{"formula": "SrCaAsI", "sg": "Pmm2", "case": "under biaxial strain of +1% in the (001) plane, other dimensions fixed", "xc": "HSE03", "calculated lowest direct bandgap [eV]": 1.507}
{"formula": "MoTiC2", "sg": "P6_3mc", "case": "P = 6 GPa", "xc": "GGA-PBE", "remark": "doubtful: the k-mesh, or the interpolation on it, may be too coarse", "DOS(E_F) [states/eV per atom]": 0.498}
{"formula": "K4NaCl5", "sg": "C2/m", "case": "(001)-plane biaxial strain: +2%", "xc": "GGA-PBE", "electron effective mass [mₑ]": 0.45}
{"formula": "cubic Ni4N", "xc": "GGA-PBEsol", "net magnetization [μB per atom]": 0.28}
{"formula": "WSSe", "sg": "P-6m2", "xc": "r2SCAN+rVV10", "calculated energy band gap [eV]": 0.86, "lab value": "WSSe (P3m1): optical gap = 1.84 eV (film, 1 layer, photoluminescence band centre)"}
{"formula": "Ta3Co8Al", "sg": "C2/m", "xc": "PET-OMat-S (machine-learned potential)", "lowest zone-center optical phonon frequency (negative if imaginary) [cm^-1]": 76.00}
{"formula": "Ta2Nb3N5", "sg": "R-3m", "xc": "WC", "remark": "doubtful: it includes the strain energy of another functional's geometry", "formation energy from the elements [eV atom⁻¹]": -1.13}
{"formula": "Mo2RuCuAl8", "sg": "Pmm2", "case": "(001)-plane biaxial strain: -1%", "xc": "r²SCAN", "calculated energy band gap [eV]": 0.00}
{"formula": "ScInN2", "sg": "P-6m2", "case": "ε_[0001] = +1.2%, uniaxial", "xc": "PET-OMat-S (machine-learned potential)", "E_strain [meV/atom]": 1.064, "σ_uniaxial (tensile > 0) [GPa]": 1.931}
{"formula": "CoAgCu", "sg": "P3m1", "case": "(0001)-plane biaxial strain: -3%", "xc": "MACE-MPA-0 (machine-learned potential)", "E_strain [meV/atom]": 25.82, "mean in-plane stress (negative in compression) [GPa]": -10.80}
{"formula": "B2 HfIr", "xc": "r²SCAN", "remark": "doubtful", "density of states N(E) averaged over approximately E_F ± 0.2 eV [states/eV per atom]": 0.935, "avg. Fermi velocity v_F [10⁵ m/s]": 5.346}
{"formula": "ScB2AlN4", "sg": "P-42m", "xc": "GGA-PBEsol", "lowest zone-center optical phonon frequency (negative if imaginary) [cm^-1]": 249.8, "average electronic part of the relative permittivity": 6.478}
{"formula": "cubic perovskite CsCdF3", "case": "(001)-plane biaxial strain: -2%", "xc": "r²SCAN", "calculated lowest direct bandgap [eV]": 5.388}
{"formula": "PbZnGeSe4", "sg": "I-4", "case": "lattice fixed to that of PbZnSiSe4", "xc": "r²SCAN", "average distance from each atom to its closest neighbor [Å]": 2.466, "average distance from the Ge site to its 4 nearest neighbors [Å]": 2.370}
{"formula": "TiSnSe4", "sg": "P2/m", "xc": "GGA-PBE", "DOS(E_F) [states/eV per atom]": 0.319}
{"formula": "Na2CuSbO4", "sg": "P-6m2", "xc": "SevenNet-0 (machine-learned potential)", "volume per atom [Å3/atom]": 14.3}
{"formula": "NbTaN2", "sg": "P-3m1", "case": "on the lattice of HfTaN2", "xc": "GGA-PBEsol", "average distance from each atom to its closest neighbor [Å]": 2.241, "average distance from the Nb site to its 6 nearest neighbors [Å]": 2.269}
{"formula": "MnFe5Co", "sg": "Cm", "xc": "GGA-PBE", "formation energy from the elements [eV atom⁻¹]": 0.03}
{"formula": "KLi2AsO4", "sg": "I-42m", "xc": "PBE+D3(BJ)", "remark": "doubtful: it includes the strain energy of another functional's geometry", "formation energy from the elements [eV atom⁻¹]": -1.86}
{"formula": "SnO2", "sg": "I4/m", "case": "ε_[001] = -0.8%, uniaxial", "xc": "PET-OMat-S (machine-learned potential)", "volume per atom [Å3/atom]": 15.7, "lab value": "unstrained SnO2 (P42/mnm): volume = 11.92 Å³/atom (diffraction)"}
{"formula": "Cu2S", "sg": "P4_32_12", "case": "ε_[110] = -0.5%, uniaxial", "xc": "GGA-PBEsol", "volume per atom [Å3/atom]": 14.1, "lab value": "unstrained Cu2S (P43212): volume = 15.02 Å³/atom (diffraction)"}
{"formula": "Ca2ZrTiO6", "sg": "P4/mmm", "case": "P = 9 GPa", "xc": "SevenNet-l3i5 (machine-learned potential)", "volume per atom [Å3/atom]": 12.5}
{"formula": "SnGe2SiO8", "sg": "P3", "case": "P = 15 GPa", "xc": "HSE06@PBE", "calculated lowest direct bandgap [eV]": 5.077}
{"formula": "Ag2PbGeTe4", "sg": "Ama2", "case": "-2.4% biaxial strain in the (001) plane", "xc": "optB88-vdW", "directionally averaged hole effective mass (harmonic mean) [mₑ]": 0.213}